Computed values

DFT (PBEsol) gives hexagonal potassium bismuthide [P63/mmc] (under 2 GPa pressure) a volume of 38.7 Å³/atom. In experiments on K3Bi (P63/mmc) at ambient pressure, the volume is 45.17 Å³/atom (diffraction). HSE06 hybrid DFT gives corundum-type In2O3 [R-3c] (-1.5% uniaxial strain along [1-100]) a volume of 12.7 Å³/atom. Measurements on unstrained In2O3 (R-3c) find a volume of 12.61 Å³/atom (diffraction). HSE06+D3 gives germanium(IV) sulfide [P42/nmc] (under 4 GPa pressure) a calculated smallest direct gap of 2.636 eV and a hole mass (harmonic mean over directions) of 1.093 m_e. HSE06 hybrid DFT predicts that digallium triselenide [P61] (fixed Ga2S3 cell) has a mean distance to the nearest neighbour of 2.341 Å and a mean distance from the Se site to its first shell of neighbours of 2.381 Å. r2SCAN meta-GGA gives ZnS [P63mc] (+1.2% uniaxial strain along [11-20]) a volume of 19.7 Å³/atom. When unstrained ZnS (16-layer polytype, P63mc) is measured, the volume is 19.78 Å³/atom (diffraction). SevenNet-l3i5 (machine-learned potential) predicts that zinc-blende tin(II) telluride has a volume of 47.0 Å³/atom. When SnTe (Fm-3m) is measured, the volume is 31.45 Å³/atom (diffraction). r2SCAN meta-GGA gives Al4Ag5Mg [P4/mmm] (fixed MgPd5Al4 cell) a calculated band gap of 0.00 eV. DFT (PBEsol) predicts that Ag2BaAs2 [I4/mmm] (+0.8% strain applied along the [001] axis) has a density of states within about 0.2 eV of the Fermi level of 0.403 states/eV per atom, an energy relative to the unstrained cell of 0.175 meV/atom and a uniaxial stress, positive in tension of 0.361 GPa. r2SCAN meta-GGA gives InNiY [P-62m] (+1% isotropic strain within the (10-10) plane) (remark: doubtful) an energy relative to the unstrained cell of 1.421 meV/atom. BEEF-vdW gives ZnYKCl6 [P312] a volume of 30.0 Å³/atom. HSE06+D3 predicts that carbon disulphide [Cmce] (under 4 GPa pressure) has a lowest optical phonon at the zone centre (negative if imaginary) of 60.59 cm⁻¹. DFT (PBEsol) gives Ga8N7Sb [I-42m] a calculated band gap of 0.00 eV. PET-OMat-S (machine-learned potential) predicts that Fe5Eu [P6/mmm] (remark: without LO-TO splitting) has a highest zone-center phonon of 279 cm-1. PET-OMAD-S (machine-learned potential) predicts that In3GaP3Bi [Cm] has a volume of 26.5 Å³/atom. EAM (force field) predicts that Pt2PdFe9 [P4/mmm] (remark: without LO-TO splitting) has a highest zone-center phonon of 262 cm-1. PET-OMat-S (machine-learned potential) gives Y4GeAsSe2 [P2/m] (remark: without LO-TO splitting) a highest zone-center phonon of 203 cm-1. r2SCAN meta-GGA predicts that Ge2Si5C [P3m1] has a lattice constant a of 3.692 Å, a lattice constant c of 12.30 Å, a density of 3.405 g/cm³, a mean distance to the nearest neighbour of 2.199 Å, a shortest distance from C to its first shell of neighbours of 1.919 Å and a longest distance from C to its first shell of neighbours of 1.919 Å. rVV10 predicts that Pt2SnNbS8 [C2/m] has a volume of 20.8 Å³/atom. r2SCAN meta-GGA gives ZrHf3C2 [Pm] (-1% strain applied along the [010] axis) a longest distance from Zr to its first shell of neighbours of 2.324 Å and a mean transverse strain of 0.233 %. DFT (PBEsol) predicts that SrGeN2O8 [C2/m] (remark: without LO-TO splitting) has a highest zone-center phonon of 1118 cm-1. HSE06 hybrid DFT predicts that Al3NiPt2Zr2Hf [Imm2] has a calculated band gap of 0.00 eV. r2SCAN+rVV10 predicts that In2AlP3 [C2/m] has a density of states within about 0.2 eV of the Fermi level of 0.298 states/eV per atom. MACE-MPA-0 (machine-learned potential) gives Cu4Co [P42/m] a lowest optical phonon at the zone centre (negative if imaginary) of 113.9 cm⁻¹. DFT (PBEsol) gives Mg3Y3PtAuAl [P-6] (remark: doubtful) a density of states within about 0.2 eV of the Fermi level of 0.820 states/eV per atom. optB88-vdW predicts that Ni3Co [I4/mmm] has a calculated band gap of 0.00 eV. DFT (PBEsol) predicts that Cu2CdGeS4 [P1] has an energy relative to the I-42m order of 17.46 meV/atom. WC gives W [Im-3m] (-2.25% uniaxial strain along [111]) a volume of 15.6 Å³/atom. Experiment gives unstrained W (Im-3m) a volume of 15.85 Å³/atom (298 K, diffraction). HSE06 hybrid DFT gives Sn2TiZr2Se10 [P3m1] a calculated band gap of 0.86 eV. rVV10 gives C2H14F4O5SeZr [P-1] a lowest optical phonon at the zone centre (negative if imaginary) of 44.64 cm⁻¹. SevenNet-l3i5 (machine-learned potential) predicts that Co6Ta7 [R-3m] (-0.5% isotropic strain within the (0001) plane) has an energy relative to the unstrained cell of 0.707 meV/atom and a mean in-plane stress, positive in tension of -1.569 GPa. PBEsol+SOC predicts that Al6Cr6Mn [Immm] has a density of states within about 0.4 eV of the Fermi level of 0.842 states/eV per atom, a largest spin moment on one atom of 3.359 μB and a largest orbital moment on one atom, in size of 0.019 μB. CHGNet 0.3.0 (machine-learned potential) predicts that scandia [R-3] has an energy relative to the R-3c structure of 48.10 meV/atom.